DFT results

[DFT (r2SCAN)] wurtzite AlN: atomic volume = 10 Å^3/atom; vs observed: volume 10.43 Å³/atom (diffraction)
[HSE06@PBE] gamma-Si3N4 [Fd-3m]: calculated bandgap = 4.7 eV; vs observed: band gap 4.8 eV (c (cubic))
[DFT-LDA] ordered AlP₀.₅As₀.₅ [R3m]: min. optical phonon freq. at Γ (imag. as negative) = 85.97 cm-1
[rev-vdW-DF2] ClMn₂P [P4mm], lattice fixed to that of Mn₂AsCl: largest single-site spin moment (m_max) = 3.440 μB
[DFT (PBEsol)] EuAl4 [I4/mmm]: atomic volume = 20 Å^3/atom
[DFT (PBE)] C₂Mn₁₇Pr₂ [C2/m]: formation energy per atom = 0.0 eV atom⁻¹
[DFT (PBE)] face-centered cubic Mg: C44 = 23.33 GPa, Poisson's ratio νH in the Hill approximation = 0.317, longitudinal acoustic velocity (polycrystalline average) = 5.618 km/s, polycrystalline shear wave velocity = 2.907 km/s, elastic-constant Debye temperature TD = 340.3 K; vs observed: Mg (P63/mmc): longitudinal speed of sound 5585 m/s (polycrystal, 298 K, as-extruded, textured, ultrasonic pulse); Mg (hcp, P63/mmc): Poisson's ratio 0.28, transverse speed of sound 3153 m/s (polycrystal); Mg (hexagonal, P63/mmc): Debye temperature 330 K
[PBE+D3(BJ)] Al₂SSe₂ [P3m1], at p = 3 GPa (remark: doubtful: the gap is so narrow that the bands may be inverted): hole effective mass (harmonic mean over directions) = 0.432 m0
[DFT (r2SCAN)] LaGa2 [P6/mmm], on the lattice of YGa2: calculated bandgap = 0.0 eV
[DFT (PBEsol)] ordered Sc₀.₅Ga₀.₅N [R3̄m], under biaxial strain of -1% in the (0001) plane: min. optical phonon freq. at Γ (imag. as negative) = 140.9 cm-1, mean clamped-ion dielectric constant = 8.904
[DFT (r2SCAN)] rock-salt BaO [Fm3̄m]: unit-cell parameter a = 5.544 angstrom, mass per unit volume = 5.977 g/cc, average nearest-neighbour interatomic distance = 2.772 angstrom; vs observed: a = 5.539 Å (NaCl type, 298 K), density 6.02 g/cm³ (halite type)
[DFT-LDA] AgF₆Sn [P1̄] (remark: doubtful): average nearest-neighbour interatomic distance = 1.986 angstrom
[DFT (PBEsol)] CoFeMnNi₉ [Amm2]: formation energy per atom = 0.0 eV atom⁻¹
[DFT (PBE)] LaSc₃ [Fm3̄m]: atomic volume = 28 Å^3/atom
[AM05] C₂MoTa [P4/mmm]: C13 = 144.8 GPa, C33 = 743.1 GPa, C44 = 161.4 GPa, Poisson's ratio νH in the Hill approximation = 0.253, longitudinal acoustic velocity (polycrystalline average) = 7.312 km/s, polycrystalline shear wave velocity = 4.203 km/s
[DFT (PBE)] fluorite-type O₂Sn, lattice fixed to that of ZrO₂ (remark: without LO-TO splitting): highest phonon wavenumber at q = 0 (without LO–TO splitting) = 523 cm-1; vs observed: unstrained O2Sn (rutile, P42/mnm): highest zone-centre phonon 779.5 cm⁻¹ (powder, 80 K, Raman spectroscopy)